Compound; Space group; Case; Method; Remark; Result; experimental value
hexagonal BaCsSb; P6₃/mmc, hexagonal; -; HSEsol; -; "elastic constant C33 40.25 GPa; elastic constant C44 19.52 GPa; highest zone-centre vibration of the computed cell 98.99 cm⁻¹; Poisson's ratio (Hill average) 0.215; longitudinal speed of sound in a polycrystal 2.962 km/s; transverse speed of sound in a polycrystal 1.785 km/s"; -
rhombohedral ZrSe₂; R3m, rhombohedral; -; GFN1-xTB (tight binding); doubtful: it relaxed to a cell whose proportions differ from the given one's by over 8%; "elastic constant C33 66.63 GPa; elastic constant C44 0.73 GPa; Poisson's ratio (Hill average) 0.396"; -
tetragonal Ga₂TiCd; P4/mmm, tetragonal; -; LDA; -; "elastic constant C33 200.9 GPa; elastic constant C44 54.09 GPa; Poisson's ratio (Hill average) 0.278; longitudinal speed of sound in a polycrystal 4.973 km/s; transverse speed of sound in a polycrystal 2.757 km/s; elastic Debye temperature 363.7 K"; -
hcp Al; -; -; PBEsol; -; "elastic constant C33 123.5 GPa; elastic constant C44 14.77 GPa; Poisson's ratio (Hill average) 0.366; longitudinal speed of sound in a polycrystal 6.332 km/s; transverse speed of sound in a polycrystal 2.908 km/s; elastic Debye temperature 384.7 K"; "Al (Fm-3m): Poisson's ratio 0.34, transverse speed of sound 3.111 km/s (298 K, quasi-isotropic); Al (phase not stated): longitudinal speed of sound 6.42 km/s (bulk (plate) velocity), Debye temperature 390 K (100 to 300 K, calorimetric, chosen to fit specific heat at 100-300 K)"
tetragonal Sn₂Ca₂AsP; P4mm, tetragonal; -; LDA; -; "elastic constant C33 112.7 GPa; elastic constant C44 24.61 GPa; Poisson's ratio (Hill average) 0.251; longitudinal speed of sound in a polycrystal 4.445 km/s; transverse speed of sound in a polycrystal 2.563 km/s; elastic Debye temperature 290.3 K"; -
NiAs-type AlP; P6₃/mmc, hexagonal; -; LDA; -; "elastic constant C33 195.7 GPa; elastic constant C44 46.13 GPa; Poisson's ratio (Hill average) 0.304; longitudinal speed of sound in a polycrystal 7.686 km/s; transverse speed of sound in a polycrystal 4.082 km/s; elastic Debye temperature 542.7 K"; AlP (F-43m): Debye temperature 687 K (300 K)
hexagonal ZrHfB₄; P6/mmm, hexagonal; 1/1 superlattice; HSE06; -; "elastic constant C33 475.4 GPa; elastic constant C44 276.0 GPa; Poisson's ratio (Hill average) 0.124; longitudinal speed of sound in a polycrystal 8.333 km/s; transverse speed of sound in a polycrystal 5.461 km/s; elastic Debye temperature 826.5 K"; -